{"formula": "LaB6", "sg": "Pm-3m", "xc": "DFT (r2SCAN)", "cell volume per atom [Å3/atom]": 10.2, "measured": "volume 10.26 Å³/atom (diffraction)"}
{"formula": "AlGa3In2P6", "sg": "Cm", "case": "+1.5% axial strain in the [010] direction", "xc": "PET-OMAD-S (machine-learned potential)", "strain energy E_s [meV/atom]": 1.521, "σ_uniaxial (tensile > 0) [GPa]": 1.492}
{"formula": "ZrHfSi2O8", "sg": "C222", "case": "keeping the HfZrTi2O8 lattice", "xc": "DFT (r2SCAN)", "computed E_g (direct) [eV]": 3.988}
{"formula": "ZnSnPbS3", "sg": "P3m1", "xc": "rev-vdW-DF2", "density [g/cm^3]": 5.880, "mean nearest-neighbour distance [Å]": 2.661, "unit-cell parameter a [Å]": 3.945, "unit-cell parameter c [Å]": 10.21, "mean bond length between the S site and its 3 nearest neighbours [Å]": 2.661}
{"formula": "WMo3Se8", "sg": "P-6m2", "case": "+1% uniaxial strain along [1-100], other dimensions held", "xc": "GFN1-xTB (tight binding)", "computed band-gap energy [eV]": 0.90}
{"formula": "GaSb3N4", "sg": "P-43m", "xc": "DFT (r2SCAN)", "DOS within ~0.2 eV of E_F [states/eV per atom]": 0.406}
{"formula": "Zn2Cd2MgTe5", "sg": "R3m", "xc": "MACE-MPA-0 (machine-learned potential)", "bulk modulus B [GPa]": 38}
{"formula": "NiCoSi4", "sg": "R-3m", "case": "+1% axial strain in the [11-20] direction", "xc": "MACE-MPA-0 (machine-learned potential)", "cell volume per atom [Å3/atom]": 13.2}
{"formula": "ordered Sn0.5Si0.5O2", "sg": "I4_1md", "xc": "MACE-MPA-0 (machine-learned potential)", "cell volume per atom [Å3/atom]": 10.3}
{"formula": "Ni4La3Si4", "sg": "Immm", "case": "(001) in-plane biaxial strain of -1%", "xc": "DFT (PBE)", "DOS within ~0.4 eV of E_F [states/eV per atom]": 0.785}
{"formula": "B2 AuCd", "sg": "Pm-3m", "xc": "revPBE", "remark": "without LO-TO splitting", "highest phonon wavenumber at q = 0 (without LO–TO splitting) [cm⁻¹]": 120}
{"formula": "Na2ClI", "sg": "R-3m", "xc": "DFT (LDA)", "density [g/cm^3]": 3.403, "mean nearest-neighbour distance [Å]": 2.882, "unit-cell parameter a [Å]": 4.163, "unit-cell parameter c [Å]": 20.32, "mean bond length between the Na site and its 6 nearest neighbours [Å]": 2.946}
{"formula": "TiMn5Sn2", "sg": "Amm2", "case": "+1.5% biaxial strain in the (100) plane", "xc": "DFT (PBE)", "remark": "doubtful", "unit-cell parameter a [Å]": 4.344, "b [Å]": 5.811, "unit-cell parameter c [Å]": 9.460, "density [g/cm^3]": 7.787, "mean nearest-neighbour distance [Å]": 2.555, "minimum first-shell coordination distance d_min of Ti [Å]": 2.488}
{"formula": "A-type yttria", "sg": "P-3m1", "case": "pressurized to 2.5 GPa", "xc": "DFT (PBE)", "electron effective mass [m0]": 0.80}
{"formula": "RbGeBrI2", "sg": "Cm", "case": "+3.6% uniaxial strain along [001], other dimensions held", "xc": "PBE0", "computed band-gap energy [eV]": 2.19}
{"formula": "BiAsS3", "case": "sheet, on the lattice of BiSbS3", "xc": "PBE+D3(BJ)", "IP [eV]": 5.97}
{"formula": "NiRuSi", "sg": "F-43m", "xc": "SevenNet-l3i5 (machine-learned potential)", "bulk modulus B [GPa]": 323}
{"formula": "Cd2ZnBaO4", "sg": "P4/mmm", "xc": "DFT (PBE)", "formation enthalpy [eV per atom]": -1.06}
{"formula": "ThCN", "sg": "C2/m", "case": "+2% biaxial strain in the (100) plane, other dimensions held", "xc": "DFT (r2SCAN)", "remark": "without LO-TO splitting", "highest phonon wavenumber at q = 0 (without LO–TO splitting) [cm⁻¹]": 1881}
{"formula": "ordered CdS0.5Te0.5", "sg": "R3m", "case": "+2% axial strain in the [1-100] direction", "xc": "Stillinger-Weber (force field)", "cell volume per atom [Å3/atom]": 29.4}
{"formula": "inverse perovskite InTi3C", "xc": "DFT (PBE)", "DOS within ~0.2 eV of E_F [states/eV per atom]": 0.698}
{"formula": "MgCd2ZnSe4", "sg": "I-4", "case": "-1.2% biaxial strain in the (001) plane", "xc": "DFT (PBE)", "electron effective mass [m0]": 0.11}
{"formula": "SnSi2", "sg": "Cm", "case": "keeping the GeSi2 lattice", "xc": "DFT (PBEsol)", "mean nearest-neighbour distance [Å]": 2.339, "mean bond length between the Sn site and its 4 nearest neighbours [Å]": 2.474}
{"formula": "SnTiSrBaO6", "sg": "Pmmm", "xc": "MACE-MPA-0 (machine-learned potential)", "cell volume per atom [Å3/atom]": 13.4}